Simulation summary

| Crystal | Symmetry | Case | Functional | Remark | Result | observed |
|---|---|---|---|---|---|---|
| AlTiN2 | P3m1 | - | DFT-PBE | - | magnetization M 0.04 Bohr magnetons per atom | - |
| TiNbSn2O6 | I4mm | - | LAK | - | N(E) within ~0.2 eV of EF 0.212 states/eV per atom | - |
| PbGeSi14 | P-4m2 | - | DFT-r2SCAN | - | mean atomic volume 21.2 Å^3/atom | - |
| ordered In0.5Al0.5P0.5As0.5 | Pmm2 | - | DFT-PBEsol | - | D_calc 4.280 g cm⁻³; average nearest-neighbor distance 2.451 Å; a 4.066 Å; b-axis lattice constant 4.093 Å; cell parameter along the c axis 5.774 Å; average Al-site bond length (4 nearest neighbors) 2.430 Å | - |
| WHfO4 | I-4m2 | - | PET-OMat-S (machine-learned potential) | doubtful: it relaxed to a cell whose proportions differ from the given one's by over 8% | lowest q = 0 optical phonon frequency ν_opt (minus sign if imaginary) 105.0 cm⁻¹ | - |
| ordered Hf0.5Zr0.5O2 | P-4m2 | under uniaxial strain of +1.6% in the [110] direction | DFT-PBEsol | - | average lateral strain -0.299 % | - |
| GaSbSe3 | Pnma | - | PET-OMat-S+D3(BJ) (machine-learned potential) | - | mean atomic volume 26.7 Å^3/atom | - |
| TaNb3As2P2 | Cm | +2% biaxial strain in the (001) plane | DFT-r2SCAN | - | E_strain 11.64 meV atom⁻¹; avg. in-plane stress (+ = tension) 5.617 GPa | - |
| SnS2 | - | two-dimensional crystal | DFT-PBEsol | - | computed direct band gap 1.738 eV | - |
| Al2SeS | R3m | - | HSE06@PBE | - | computed energy band gap 1.98 eV | - |
| Ge2PBr | - | two-dimensional crystal, -2% in-plane biaxial strain | DFT-PBEsol | - | average nearest-neighbor distance 2.472 Å; thickness between the outermost atoms 8.579 Å; shortest Br–neighbor distance in the first coordination shell 2.653 Å; first-shell Br bond distance (max.) 2.653 Å | - |
| Pt3Fe | Cmmm | +4.5% biaxial strain in the (001) plane, other dimensions held | DFT-PBEsol | - | N(E) within ~0.2 eV of EF 1.107 states/eV per atom; spin polarization near the Fermi level -37.25 %; largest on-site spin moment 3.204 μB; E_strain 93.74 meV atom⁻¹; avg. in-plane stress (+ = tension) 20.64 GPa | unstrained Pt3Fe (Pm-3m): ordered moment 3.3 μB (for Fe, neutron diffraction) |
| In2Cd3GeO8 | Cm | (001)-plane biaxial strain: +2.25% | DFT-PBE | - | E_strain 4.934 meV atom⁻¹; avg. in-plane stress (+ = tension) 2.292 GPa | - |
| MnRb2O3 | Cmce | - | DFT-r2SCAN | - | magnetization M 0.50 Bohr magnetons per atom | - |
| HfAl2BaO6 | P4/mmm | - | PET-OMat-S (machine-learned potential) | - | elastic constant C44 131.6 GPa; Poisson's ratio νH in the Hill approximation 0.246; vL (polycrystal) 6.862 km/s; transverse acoustic velocity vT in polycrystalline form 3.982 km/s; Debye characteristic temperature from elastic data 596.8 K | - |
| PbCsClI2 | Pmmm | - | WC | - | mean atomic volume 41.2 Å^3/atom | - |
| TaWRu | Amm2 | - | MACE-MPA-0 (machine-learned potential) | - | shear modulus (VRH average) 77.51 GPa; VRH-averaged elastic modulus E 211.9 GPa; Poisson's ratio νH in the Hill approximation 0.367; vL (polycrystal) 4.785 km/s; transverse acoustic velocity vT in polycrystalline form 2.192 km/s; Debye characteristic temperature from elastic data 291.9 K | - |
| AuPt | P-6m2 | - | revPBE | - | computed energy band gap 0.00 eV | Au0.5Pt0.5 (alloy): band gap 0 eV (metallic, no gap) |
| ScAsSe2Te | - | two-dimensional crystal | DFT-PBEsol | - | average nearest-neighbor distance 2.719 Å; thickness between the outermost atoms 6.523 Å; a 3.850 Å; average As-site bond length (6 nearest neighbors) 2.729 Å | - |
| HgS | P6_3mc | - | DFT-r2SCAN | - | lowest q = 0 optical phonon frequency ν_opt (minus sign if imaginary) 20.49 cm⁻¹ | - |
| AuCu5Sn6 | P-3m1 | -0.75% uniaxial strain along [0001] | PET-OMat-S (machine-learned potential) | - | mean atomic volume 20.1 Å^3/atom | - |
| ordered Sn0.75Si0.25O2 | R-3 | under biaxial strain of +2.4% in the (0001) plane, other dimensions fixed | HSE06@PBE | - | computed energy band gap 2.35 eV | - |
| TiO2 | P6222 | - | RPBE | - | computed energy band gap 3.45 eV | TiO2 (TiO2(B)): band gap 3.0 eV (n-type) |
| Sb2Se2Te | R-3m | under biaxial strain of +3% in the (0001) plane, other dimensions fixed | PBE+D3(BJ) | - | lowest q = 0 optical phonon frequency ν_opt (minus sign if imaginary) 49.15 cm⁻¹ | - |